First-principles data

## SbNiF6 (R-3), at 1.5 GPa
DFT (r2SCAN) results
net spin moment: 0.14 μB/atom

## Sn2VSe5S (Cm)
rev-vdW-DF2 results
net spin moment: 0.05 μB/atom

## L21 TaCo2Al, +1% biaxial strain in the (001) plane
PBEsol+SOC results
remark: doubtful: the smearing may have much effect on the result
net spin moment: 0.48 μB/atom
experiment: unstrained TaCo2Al (Fm-3m): saturation moment per atom 0.375 μB

## 2H-cuprous chromite, spins parallel
LDA+U results
net spin moment: 0.75 μB/atom